First-principles data

Q: What does SCAN, Reuss's bound, as under hydrostatic pressure give for rhombohedral Bi2MnTe4 in R-3m?
A: The bulk modulus K is 22 GPa.

Q: What does optB88-vdW give for MAX-phase V2GeC?
A: The bulk modulus K is 180 GPa.
Experimentally, it has a bulk modulus of 165 GPa (MAX phase).

Q: What does revPBE give for phenakite (Be2SiO4)?
A: The bulk modulus K is 167 GPa.
In experiments on it, the bulk modulus is 208.6 GPa (phenakite, 298 K).

Task: estimate the r²SCAN+D3 result for monoclinic Cu2GeS3.
Answer: bulk modulus K 86 GPa

Q: What does vdW-DF3-opt2 give for rhombohedral As?
A: The bulk modulus K is 48 GPa.
As measured, it has a bulk modulus of 59 GPa.

Q: What does revTPSS give for cubic CeS in Fm-3m?
A: The bulk modulus K is 93 GPa.
Experimentally, it has a bulk modulus of 82 GPa (powder, isothermal, static compression).

Task: estimate the PBE result for NaCl-type YSb.
Answer: bulk modulus K 60 GPa
Experimentally, YSb (Fm-3m) has a bulk modulus of 58 GPa (synchrotron powder X-ray diffraction under pressure).

Q: What does PBE give for calcite-type ZnCO3?
A: The bulk modulus K is 114 GPa.
Experiment gives it a bulk modulus of 124 GPa (compression equation of state).

Q: What does HSEsol give for α-B6O?
A: The bulk modulus K is 245 GPa.
Experimentally, B6O (R-3m) has a bulk modulus of 221 GPa (ceramic, 298 K, with <1% B2O3, extrapolated to zero porosity).

Task: estimate the LAK result for helvite (Be3Mn4Si3O12S).
Answer: bulk modulus K 124 GPa
In the lab, Be3Mn4Si3O12S (P-43n) shows a bulk modulus of 111 GPa (helvite, single crystal, single-crystal compression).

Task: estimate the PBE result for SrGeO3 in Pm-3m.
Answer: bulk modulus K 159 GPa
In the lab, it shows a bulk modulus of 203 GPa (powder, synchrotron X-ray diffraction at 22-55 GPa).

Q: What does MS2 give for sylvite (KCl)?
A: The bulk modulus K is 19 GPa.
Measurements on it find a bulk modulus of 18 GPa (cubic, polycrystal, 293 K).

Q: What does B3LYP give for cubic AlAs?
A: The bulk modulus K is 69 GPa.
As measured, it has a bulk modulus of 77 GPa (zincblende).

Q: What does BEEF-vdW give for NaCl-type CaTe?
A: The bulk modulus K is 35 GPa.
As measured, CaTe (Fm-3m) has a bulk modulus of 42 GPa (rock-salt).

Q: What does SCAN give for orthorhombic CuSe3Br in Pmna?
A: The bulk modulus K is 22 GPa.

Task: estimate the PET-OMAD, Reuss's bound at 300 K, on a structure that the potential relaxed and DFT didn't result for cubic BAs.
Answer: bulk modulus K 130 GPa
Experiment gives it a bulk modulus of 148 GPa (cubic).

Task: estimate the AM05, Reuss's bound, as under hydrostatic pressure result for sphene (CaTiSiO5) in C2/c.
Answer: bulk modulus K 119 GPa
In the lab, it shows a bulk modulus of 131.4 GPa (titanite structure, A2/a, isothermal, high-pressure phase, fit to data above 3.6 GPa, K' fixed at 4, high-pressure X-ray diffraction).

Q: What does PBEsol give for rock-salt AgBr in Fm-3m?
A: The bulk modulus K is 52 GPa.
As measured, AgBr (Fm-3m) has a bulk modulus of 40.5 GPa (rock salt, single crystal, 300 K, adiabatic, from single-crystal elastic constants, ultrasonic pulse).

Q: What does HSE06 give for orthorhombic YCu2 in Imma?
A: The bulk modulus K is 77 GPa.

Task: estimate the optB88-vdW, Reuss's bound, as under hydrostatic pressure result for buetschliite (K2Ca(CO3)2).
Answer: bulk modulus K 49 GPa
In the lab, it shows a bulk modulus of 48.8 GPa (single crystal, 298 K, single-crystal synchrotron XRD in helium to 6 GPa).

Task: estimate the r²SCAN+D4 result for langbeinite-type Tl2Cd2(SO4)3.
Answer: bulk modulus K 33 GPa

Q: What does optB88-vdW, under hydrostatic pressure give for orthorhombic LaGaO3 in Pnma?
A: The bulk modulus K is 160 GPa.
In the lab, it shows a bulk modulus of 172 GPa (isothermal equation of state from diffraction to 2.2 GPa).

Q: What does LAK give for CsH2PO4 in P21/m?
A: The bulk modulus K is 27 GPa.

Task: estimate the r2SCAN result for bixbyite In2O3 in Ia-3.
Answer: bulk modulus K 169 GPa
Measurements on it find a bulk modulus of 184 GPa (powder, synchrotron XRD in diamond anvil cell at room temperature).